[rigid-ion Morse (force field)] cotunnite-type zirconium oxide: cell volume per atom = 10 Å^3/atom [measured: ZrO2 (P21/c): volume 11.70 Å³/atom (diffraction)]
[PBE+D3(BJ)] gallium(II) telluride, 2D form, +1% in-plane uniaxial strain perpendicular to the shortest lattice vector: energy difference ΔE with respect to the unstrained lattice = 0.624 meV per atom, in-plane uniaxial stress (+ tensile, − compressive) = 0.568 N/m
[PBE] Pb2TiBeSr [P4/nmm], biaxial ε_∥ = +0.75%, (001) plane: cell volume per atom = 25 Å^3/atom
[PBE] Sr2H3I [P-3m1]: directionally averaged hole effective mass (harmonic mean) = 0.333 m0
[SevenNet-0 (machine-learned potential)] CuAgAs2S2 [Pmn21], biaxial ε_∥ = -2%, (010) plane: energy difference ΔE with respect to the unstrained lattice = 2.941 meV per atom, average in-plane stress (σ_xx + σ_yy)/2 (tensile > 0) = -1.087 GPa
[r²SCAN+SOC] AgAuPd2 [C2/m], pressurized to 15 GPa: electronic density of states at the Fermi level N(E_F) = 0.490 states/eV per atom, mean carrier speed at the Fermi energy = 5.767 10⁵ m/s
[vdW-DF-cx] RuLaBa2O6 [R-3]: magnetic moment per atom = 0.3 μB per atom
[PBE+D3(BJ)] Al2GaPAs2 [I-4m2], +3% biaxial strain in (001), no Poisson relaxation (remark: without LO-TO splitting): top zone-centre optical mode = 390 cm-1
[PBE+U] MoPF [P-6m2]: density of states N(E) averaged over approximately E_F ± 0.2 eV = 1.048 states/eV per atom
[PBEsol] Al2Mn3La3C2 [P-4m2], pressurized to 12 GPa: volume change = -13.78 %
[rev-vdW-DF2] ordered GeS0.25Se0.75 [Pm], biaxial ε_∥ = -2.4%, (001) plane: cell volume per atom = 22 Å^3/atom
[SCAN] MnSrSi2 [I4/mmm], pressurized to 8 GPa: magnetic moment per atom = 0.6 μB per atom